First-principles data

Q: What does PET-OMAD-S (machine-learned potential) give for indium fluoride in R-3c?
A: The elastic constant C44 is 33.84 GPa, the highest zone-centre vibration of the computed cell is 585.4 cm⁻¹, the Poisson's ratio (Hill average) is 0.095, the longitudinal speed of sound in a polycrystal is 3.115 km/s, the transverse speed of sound in a polycrystal is 2.084 km/s and the elastic Debye temperature is 273.0 K.

When YAu2In (Fm-3m) is measured, the volume is 20.58 Å³/atom (diffraction).
Task: estimate the mBEEF result for Heusler YAu2In in Fm-3m.
Answer: volume 20.7 Å³/atom

Task: estimate the hybrid DFT (HSE06) result for ordered In0.25Ga0.75As0.5Sb0.5 in Pm.
Answer: formation energy -0.31 eV/atom

Q: What does DFT (r2SCAN) give for MgCu2SnTe4 in I-4?
A: The density is 5.409 g/cm³, the mean distance to the nearest neighbour is 2.635 Å, the lattice constant a is 6.210 Å, the lattice constant c is 12.43 Å and the mean distance from the Cu site to its 4 nearest neighbours is 2.587 Å.

Q: What does DFT (r2SCAN) give for BeZn2Te3 in Cc?
A: The highest zone-centre vibration of the computed cell is 440.6 cm⁻¹.

Task: estimate the DFT (r2SCAN) result for Nb3Pd in Pm-3n.
Answer: formation energy -0.17 eV/atom

Q: What does r2SCAN+D3(BJ) give for Au2HPS4 in P1 (+3% biaxial strain in the (001) plane)?
A: The volume is 22.0 Å³/atom.

Task: estimate the hybrid DFT (HSE06) result for ordered Co3Si0.5Ge0.5 in Fm-3m.
Answer: density of states within about 0.4 eV of the Fermi level 0.262 states/eV per atom, spin polarisation near the Fermi level -1.26 %, highest zone-centre vibration of the computed cell 334.9 cm⁻¹, largest spin moment on one atom 1.791 μB and energy of mixing from Co3Ge and Co3Si in the Pm-3m structure 5.048 meV/atom

Task: estimate the PET-MAD-S 1.6 (machine-learned potential) result for NaCd2GaS4 in I-42m.
Answer: elastic constant C44 24.10 GPa, Poisson's ratio (Hill average) 0.365, longitudinal speed of sound in a polycrystal 4.242 km/s, transverse speed of sound in a polycrystal 1.956 km/s and elastic Debye temperature 227.0 K

Task: estimate the hybrid DFT (HSE06) result for TlAlPAs in Cm (on the lattice of InAlPAs).
Answer: theoretical smallest direct gap 1.031 eV

Q: What does HISS give for SrMgZn2Si2 in C2/m?
A: The theoretical band gap is 0.00 eV.

Q: What does DFT (r2SCAN) give for ordered Zr0.5Ti0.5Fe2 in F-43m (remark: doubtful)?
A: The density of states within about 0.2 eV of the Fermi level is 0.619 states/eV per atom, the spin polarisation near the Fermi level is -0.96 % and the largest spin moment on one atom is 2.522 μB.

Q: What does hybrid DFT (HSE06) give for SrPbS2O8 in P-3m1 (remark: without LO-TO splitting)?
A: The highest zone-center phonon is 1223 cm-1.

Task: estimate the PET-OMAD-S (machine-learned potential) result for GaAl2As3 in C222.
Answer: bulk modulus 66 GPa

When NbS (P63/mmc) is measured, the volume is 15.42 Å³/atom (diffraction).
Task: estimate the DFT (LDA) result for NiAs-type NbS in P63/mmc (started as NiAs type).
Answer: volume 14.9 Å³/atom

Task: estimate the PET-MAD-S 1.6+D3(BJ) (machine-learned potential) result for MgHg7SSe7 in P3m1.
Answer: formation energy -0.40 eV/atom